crystal	space group	case	method	remark	result	lab value
TiMo3Te8	Cm	neutral Ti-on-Mo antisite (site 2 of 2), 24-atom cell	r2SCAN+rVV10	-	density of states within about 0.4 eV of the Fermi level 0.433 states/eV per atom	-
SrMgZn	P4/nmm, no. 129	-	PBEsol	-	density of states within about 0.2 eV of the Fermi level 0.683 states/eV per atom; shear modulus (Hill average) 16.00 GPa; Young's modulus (Hill average) 40.91 GPa; elastic constant C11 46.55 GPa; elastic constant C12 22.76 GPa; elastic constant C13 24.45 GPa	-
SrRh2SiGe	I4mm, no. 107	neutral Si vacancy, supercell of 25 atoms	HSE06	-	density of states within about 0.4 eV of the Fermi level 0.310 states/eV per atom	-
MgCdSSe	P3m1	Sb substituting for S (site 3 of 3), 1 in 9	r2SCAN	-	net spin moment of the cell 1 μB; largest spin moment on one atom 0.322 μB	-
Au5Cu(10-10) surface	P-62m, no. 189	17.0 Å thick	r2SCAN	-	density of states within about 0.2 eV of the Fermi level 0.276 states/eV per atom	-
CaAu2Al	P63/mmc	Ni substituting for Au, 25% Ni	PBEsol	-	density of states within about 0.4 eV of the Fermi level 0.485 states/eV per atom	-
Mn3CrFe3Co4Si5	R3m	-	r2SCAN	doubtful	density 7.246 g/cm³; mean distance to the nearest neighbour 2.360 Å; lattice constant a 7.880 Å; lattice constant c 9.721 Å; mean distance from Cr to its 14 nearest neighbours 2.605 Å; mean distance from Co to its 14 nearest neighbours 2.580 Å	-
Al2O3	Cm, no. 8	neutral Al vacancy, 30-atom supercell, O-rich conditions	LAK	doubtful: it includes the strain energy of another functional's geometry	defect formation energy 5.42 eV	-
CdSn4Te5(110) surface	I4, no. 79	7.0 Å thick	r2SCAN+SOC	doubtful: it includes the strain energy of another functional's geometry	surface energy 0.23 J/m2	-
Ta3Nb2Au(110) surface	P4/mmm, no. 123	9.4 Å thick	r2SCAN	-	work function 4.59 eV	-
B4PAs2Sb(11-20) surface	R3m, no. 160	6.8 Å thick	HISS+SOC	-	electron affinity 4.42 eV	-
CsK2InBr4	I4/mmm	-	PET-OMAD-S (machine-learned potential)	-	bulk modulus 15 GPa	-
rhombohedral LaAlO3	R-3c, no. 167	Ta incorporated on the La sublattice, 1 out of 8	PBEsol	-	lattice constant a 5.343 Å; lattice constant c 13.09 Å; change in volume per atom -0.045 %	-
Hf3Zr2Se10	C2/m, no. 12	-	rVV10	-	lowest optical phonon at the zone centre (negative if imaginary) 40.39 cm⁻¹	-
MgZrRuRh	F-43m, no. 216	-	PBEsol	-	bulk modulus 166 GPa	-
Ta3NbIr5	Imm2	-	HSE06	-	theoretical band gap 0.00 eV	-
CaLa2CBi	P4/mmm, no. 123	neutral Bi vacancy, supercell of 30 atoms	SOGGA	-	density of states within about 0.4 eV of the Fermi level 0.687 states/eV per atom	-
ScGeSe3	Cmc21	sheet, 2 layers	vdW-DF-C09	-	cleavage energy 0.34 J/m2	-
CaAuZn2(001) surface	Cmcm, no. 63	10.2 Å thick	PBEsol	-	surface energy 1.02 J/m2	-
NbW2(100) surface	Cmmm, no. 65	9.5 Å thick	PBEsol	-	work function 4.31 eV	-
Ta5Re6Si	Cmmm	-	PBEsol	-	volume 15.5 Å³/atom	-
Au2Ag(100) surface	Cmcm, no. 63	8.2 Å thick	HSE06	doubtful	work function 4.49 eV	-
Sr5N2Se2	C2/m	-	r2SCAN+D4	-	hole mass (harmonic mean over directions) 1.614 m_e	-
zircon-type LuVO4	I41/amd, no. 141	Ir incorporated on the vanadium sublattice, 1 out of 6	HSE06	doubtful	theoretical widest gap near the Fermi level 2.045 eV	undoped LuVO4 (I41/amd): band gap 3.76 eV (optical absorption)
Ti2V10CrMo3	Pmmm	-	r2SCAN	-	mean distance from Cr to its 8 nearest neighbours 2.586 Å	-
MnFe2PdNi2	P4/mmm	(110) surface, 3.7 Å film	r2SCAN	-	mean distance to the nearest neighbour 2.420 Å; distance between the film's outermost nuclei 2.124 Å; shortest distance between two atoms 2.328 Å	-
anticotunnite Mg2Si(001) surface	-	16.0 Å thick	HISS	doubtful: it includes the strain energy of another functional's geometry	surface energy 0.81 J/m2	-
CaLa2Ag3Au3	P-62m, no. 189	-	PET-OMat-S (machine-learned potential)	-	energy of formation -0.57 eV/atom	-
SrGeV2O8(100) surface	C2/m, no. 12	8.4 Å thick	PBEsol	-	ionization energy 6.47 eV	-
CuSnO3	Pmma, no. 51	-	TM	doubtful: it includes the strain energy of another functional's geometry	energy of formation -1.13 eV/atom	-
Zr3AlC2 MAX phase	P63/mmc, no. 194	Sb incorporated on the Zr sublattice (6-fold site), 1 out of 18	HSE06	-	density of states within about 0.4 eV of the Fermi level 0.258 states/eV per atom	-
TaFeCo4	F-43m, no. 216	Sc incorporated on the Ta sublattice, 1 out of 4	r2SCAN	-	density of states within about 0.4 eV of the Fermi level 0.954 states/eV per atom; spin polarisation near the Fermi level -55.70 %; net spin moment of the cell 35.55 μB; largest spin moment on one atom 3.070 μB	-